Compound, Space group, System, Functional, Remark, ΔEf [eV per atom], experiment
ZrTi2SnS8, "P2, #3", -, DFT-LDA, doubtful: it includes the strain energy of another functional's geometry, -1.32, -
LaGa2, "Imma, #74", -, DFT (PBEsol), -, -0.67, "LaGa2 (P6/mmm): formation enthalpy -207.6 kJ/mol (298 K, direct synthesis calorimetry)"
SnSi3Ge3C, "Cm, #8", -, DFT (PBEsol), -, 0.34, -
AgTiGe, "P-62m, #189", -, DFT (PBE), -, -0.19, -
In2AlGa2As5, "P1, #1", -, DFT (PBEsol), -, -0.28, -
TiTaNb2C4, "P4mm, #99", -, r2SCAN meta-GGA, -, -0.82, -
HfTeS2, "P2_1/m, #11", "freestanding sheet, 1-layer", PBE+D3(BJ), -, -1.11, -
In3GaPAs2Sb, "Pm, #6", -, MACE-MPA-0 (machine-learned potential), -, -0.22, -
ZnCd3TeSe3, "R3m, #160", -, PET-OMat-S (machine-learned potential), -, -0.58, -
RuC2, "Pmmn, #59", -, r2SCAN meta-GGA, -, 0.47, -
TeMoO6, "P4cc, #103", -, RPBE, -, -1.18, -
Al3B5N8, Cm, -, DFT-LDA, doubtful: it includes the strain energy of another functional's geometry, -1.34, -